Simulation summary

Compound; Symmetry; Theory; Remark; Volume [Å³ per atom]; experimental value
Si4CSn3; Pmm2; DFT (PBEsol); -; 22; -
orthorhombic lanthanum tantalate; -; HSE06 hybrid DFT; -; 14; volume 13.72 Å³/atom (diffraction)
TaWAs2; Amm2; DFT (PBEsol); -; 16; -
Pd5Rh; P4/mmm; PET-MAD-S 1.6 (machine-learned potential); -; 15; -
Ba5SeS3Te; Imm2; r2SCAN meta-GGA; -; 36; -
V3Mn2Co; P4/mmm; DFT (PBEsol); -; 11; -
AlCdAgTe3; Cm; r2SCAN meta-GGA; -; 32; -
Pd2Rh7Ni; C2; HSE06 hybrid DFT; doubtful: the cell isn't fully relaxed; 14; -
Mo3Nb2; C2/m; r2SCAN meta-GGA; -; 16; -
barium metatantalate; P-31m; DFT (PBEsol); -; 15; -
CuAg3Zn2Si2S8; P1; PET-OMat-S+D3(BJ) (machine-learned potential); -; 20; -
PbLi2Na2Sb2; R-3m; HSE06 hybrid DFT; -; 26; -
AlGa2Fe6; C2/m; DFT (PBEsol); -; 12; -
InAgSe2O8; C2/m; HSE06 hybrid DFT; -; 16; -
Pd7NiPt2La2; C2/m; DFT (PBEsol); -; 18; -
Zn4HgSTe4; Cm; PET-OMAD-S (machine-learned potential); -; 27; -